DFT results

Q: What does HSE06 give for Cs2HfBi2 in Ibam?
A: The computed direct gap Eg^dir is 0.73 eV.

Task: estimate the r2SCAN result for LaIrZn2 in Cmcm.
Answer: average volume per atom 19.8 Å3/atom

Q: What does r2SCAN give for Ca2Ni3Ga in R-3m?
A: The E_f is -0.27 eV per atom.

Task: estimate the r2SCAN result for CsICl in I4/mmm, #139.
Answer: average volume per atom 46.2 Å3/atom

Q: What does r²SCAN+rVV10 give for AgAuIn2Se4 in Pc, #7?
A: The bulk elastic modulus is 39 GPa.

Q: What does r2SCAN give for PbScO2F in Imma, #74?
A: The E_f is -2.90 eV per atom.

Q: What does r2SCAN give for SrCrO2 in Cmcm, #63?
A: The calculated density is 4.89 g/cm³ and the cohesive energy is 5.23 eV per atom.

Q: What does r2SCAN give for Hf2MoIn in Fm-3m, #225?
A: The E_f is -0.15 eV per atom.

Q: What does PBE give for Ta5Os2Cu in I4/mmm, #139?
A: The average volume per atom is 16.4 Å3/atom.

Task: estimate the r2SCAN result for Rb2La2Ti3O10 in I4/mmm, #139.
Answer: elastic shear modulus 53 GPa and Young's modulus 136 GPa

Task: estimate the r²SCAN+U result for FeF3 in Cmcm.
Answer: maximum spin polarization of the current over all directions 0.0 %, maximum altermagnetic spin splitting 0.00 eV, average AM spin splitting 0.000 eV and altermagnetic (AM) stabilisation energy ΔE = min(E_non-AM) − min(EAM) -0.2 meV per magnetic atom

Q: What does HSE06 give for PbSiO3 in P2_12_12_1, #19?
A: The computed energy band gap is 4.64 eV.

Task: estimate the PBE result for CsMnCl4 in R-3.
Answer: calculated density 2.81 g/cm³, energy relative to competing phases 12 meV/atom and cohesive energy 3.12 eV per atom

Q: What does r2SCAN give for Ag4TiTa3O12 in R-3, #148?
A: The magnetic moment is 0.05 μB per atom.

Q: What does r²SCAN+U give for Cs2TlVF6 in Fm-3m?
A: The conduction band edge spin splitting is 1.20 eV.

Task: estimate the r2SCAN result for Mn2WSi in Fm-3m, #225.
Answer: E_f -0.13 eV per atom

Q: What does PBE give for B-Nb2O5 in C2/c, #15?
A: The elastic shear modulus is 56.3 GPa and the Young's modulus is 144 GPa.
Experiment gives Nb2O5 (P2/m) a shear modulus of 58.5 GPa (polycrystal, 295 K, sonic resonance). Experiment gives Nb2O5 (phase not stated) a Young's modulus of 150 GPa (ceramic, 293 K, hot pressed, approximate).

Task: estimate the r2SCAN result for TlCu2(CN)3 in Cm, #8.
Answer: magnetic moment 0.00 μB per atom

Task: estimate the r2SCAN result for SnNbS2 in P63/mmc.
Answer: bulk elastic modulus 76 GPa

Task: estimate the r²SCAN+rVV10 result for CsLaHgS3 in Cmcm, #63.
Answer: E_f -1.56 eV per atom

Task: estimate the LDA result for sudburyite (PdSb) in P63/mmc (compare: mixture).
Answer: LDA equilibrium volume 19.69 Å3/atom and E_f (LDA) -0.464 eV per atom
In the lab, it shows a volume of 20.10 Å³/atom (diffraction).

Q: What does r2SCAN give for Na3WCl6 in P-31c?
A: The average volume per atom is 24.9 Å3/atom.

Task: estimate the r2SCAN result for Ag2GeS3 in Cmc2_1, #36.
Answer: ε∞ 7.18, lowest Γ-point optical vibrational wavenumber 26 cm^-1 and highest Γ-point phonon frequency including LO–TO splitting 438 cm^-1

Task: estimate the PBE result for MgHfH6 in Pm-3.
Answer: E_f -0.15 eV per atom

Task: estimate the r2SCAN result for PmMg14SnBi9 in P-1, #2 (remark: 4f moments left out).
Answer: magnetic moment 0.00 μB per atom

Task: estimate the HSE06 result for L21 Co2TiSi.
Answer: computed energy band gap 0.00 eV

Q: What does HSE06 give for Rb2K2O(O2) in C2/m?
A: The computed direct gap Eg^dir is 3.35 eV.

Task: estimate the r2SCAN result for BaMg4GeAs2 in P4/mmm.
Answer: magnetic moment 0.00 μB per atom

Q: What does r²SCAN+rVV10 give for CsHgI2Br in P4/mbm (no spin)?
A: The calculated density is 5.44 g/cm³ and the cohesive energy is 2.18 eV per atom.

Q: What does r2SCAN give for La2Rh7Ge3 in P-6m2, #187?
A: The magnetic moment is 0.00 μB per atom.

Q: What does r²SCAN+U give for Fe2O3 in Ibca, #73?
A: The E_f is -1.66 eV per atom.
When Fe2O3 (R-3c) is measured, the formation enthalpy is -824.2 kJ/mol.

Q: What does PBE give for Li2Ca5Ag in I4/mcm, #140?
A: The E_f is -0.06 eV per atom.